Calculated properties

NaRhS2 (11-20) (#164), 9.0 Å slab by LDA => ionization potential 4.84 eV
Cs3CoCl5 (#140), neutral native Cl interstitial (Cl_i), 36-atom simulation cell by HSE06 => calculated gap between filled and empty levels 1.460 eV, net spin moment of the cell 13 μB, largest spin moment on one atom 3.028 μB
ordered In0.25Al0.75Sb (#121), neutral Al monovacancy (VAl) (site 1 of 2), 32 atoms per supercell, pure elements as reference by PET-MAD-S 1.6+D3(BJ) (machine-learned potential) => formation energy 2.71 eV
Ca2GeAs2 (#36) by MACE-MPA-0 (machine-learned potential) => formation energy -0.81 eV per atom
Ag2In4AsPTe4 (C222) by PBEsol (remark: doubtful: it relaxed to a cell whose proportions differ from the given one's by over 8%) => volume 30.8 Å³ per atom
Ru5Rh (P-6m2), (11-20) surface, 5.4 Å film by PBEsol => work function 4.64 eV
Ba5V5O14 (#164) by HSE06 => largest spin moment on one atom 2.200 μB
CaNbPd6 (#123), neutral Pd monovacancy (VPd) (next to 2 Ca, 2 Nb and 8 Pd), 32 atoms per supercell, pure elements as reference by OFR2 (remark: doubtful: it includes the strain energy of another functional's geometry) => formation energy 1.92 eV
Ag2Au3Sn (#5) by PET-OMat-S (machine-learned potential) => volume 18.9 Å³ per atom
CaPt2O4 (#131), neutral N at an interstitial site (N_i), 28-atom simulation cell by r2SCAN+SOC => density of states within about 0.4 eV of the Fermi level 0.377 states/eV per atom
GaTe (R-3m), sheet, 3 layers by r²SCAN => calculated smallest direct gap 1.377 eV [lab value: GaTe (P63/mmc): smallest direct gap = 1.45 eV (film, optical transmission)]
Ta5Pt (C2/m), (110) surface, 6.3 Å film by r²SCAN => surface energy 2.92 J/m²